crystal	space group	system	theory	result	experiment
γ-phosphorus(V) nitride	-	point defect Si_P (4-fold site), 16.7% Si substitution	r2SCAN	a-axis length 2.637 angstrom; b 12.93 angstrom; length of lattice vector c 4.453 angstrom; average of the 4 shortest interatomic distances from the doping site 1.686 angstrom; volume change per atom 1.928 %	-
Al2SbAs	P-4m2	In substituting for Al, 1 in 16	PBE	a-axis length 4.246 angstrom; length of lattice vector c 6.014 angstrom; average of the 4 shortest interatomic distances from the doping site 2.740 angstrom; volume change per atom 1.248 %	-
cubic perovskite BaRuO3	Pm-3m	Na substituting for Ba, 1 in 7	PBEsol	a-axis length 3.955 angstrom; average of the 12 shortest interatomic distances from the doping site 2.809 angstrom; volume change per atom -1.554 %	-
SnGe5	No. 12	point defect As_Sn, 25% As substitution	PBEsol	a-axis length 13.64 angstrom; b 4.111 angstrom; length of lattice vector c 11.61 angstrom; average of the 4 shortest interatomic distances from the doping site 2.518 angstrom; volume change per atom -0.897 %	-
Pb3S2Se	No. 164	point defect As_S, 1/8 substitution	PBEsol	a-axis length 4.185 angstrom; length of lattice vector c 10.41 angstrom; average of the 6 shortest interatomic distances from the doping site 2.938 angstrom; volume change per atom -0.603 %	-
tin(II) oxide	-	2D sheet	PBE	a-axis length 3.849 angstrom; mean nearest-neighbour distance 2.257 angstrom; thickness between the outermost atoms 2.360 angstrom; avg. distance from Sn to its 4 NNs 2.257 angstrom	-
ordered Sc0.5In0.5N	No. 123	-	PBEsol	a-axis length 3.217 angstrom; length of lattice vector c 4.602 angstrom; crystal density 6.548 g/cm³; mean nearest-neighbour distance 2.275 angstrom; shortest interatomic distance d_min 2.275 angstrom	-
MoSiC2	No. 115	-	PBE	a-axis length 3.140 angstrom; length of lattice vector c 4.812 angstrom	-
Si4CGe3	No. 160	point defect Co_Si (next to 1 C), 1/16 substitution	r2SCAN	a-axis length 3.741 angstrom; length of lattice vector c 36.61 angstrom; mean separation between the doped site and its nearest neighbour (NN) 1.780 angstrom; volume change per atom -1.066 %	-
magnesium diiodide	-	2D sheet	PBE	a-axis length 4.205 angstrom; mean nearest-neighbour distance 2.949 angstrom; thickness between the outermost atoms 3.348 angstrom; avg. distance from Mg to its 6 NNs 2.949 angstrom	-
OI-hafnium dioxide	-	-	PBEsol	a-axis length 5.133 angstrom; b 5.249 angstrom; length of lattice vector c 10.06 angstrom; crystal density 10.31 g/cm³; mean nearest-neighbour distance 2.081 angstrom; shortest interatomic distance d_min 2.038 angstrom	a = 5.06, b = 10.017, c = 5.228 Å (diffraction, on the paper's own axes); HfO2 (tetragonal, P42/nmc): density 10.01 g/cm³ (theoretical density)
ordered Sn0.25Si0.25Ge0.5	No. 115	-	r2SCAN	a-axis length 4.111 angstrom; length of lattice vector c 5.863 angstrom	-